Calculations on GaFe₄Mn [#156] with r2SCAN meta-GGA yield an energy of formation of 0.01 eV per atom.
With r²SCAN+rVV10, we obtain for W₄Bi₂BaO₁₆ [#15] an energy of formation of -2.29 eV per atom.
Calculations on chalcopyrite ZnGeSb₂ with r2SCAN meta-GGA yield a volume of 28.5 Å³ per atom.
With r2SCAN meta-GGA, we obtain for CaY2O2 [I4/mmm] a volume of 26.3 Å³ per atom.
With HSE06 hybrid DFT, we obtain for tetragonal CdP₂ a calculated least direct gap of 2.30 eV. In experiments on it, the band gap is 2.06 eV (single crystal, 300 K).
Calculations on Co₂CaO₄ [#88] with HSE06, on the structure from r²SCAN+U, of the electrons alone, at long wavelengths yield a refractive index of 2.359 and a birefringence of 0.436.
With diffusion Monte Carlo on cohesion (with LDA's fixed nodes, against r²SCAN), we obtain for AlSiCN [#156] a correction by diffusion Monte Carlo to the cohesive energy of 0.04 eV per atom.
Calculations on Pt₂Ca₂Ge [#43] with r2SCAN meta-GGA yield a shear modulus of 35 GPa and a Young's modulus of 92 GPa.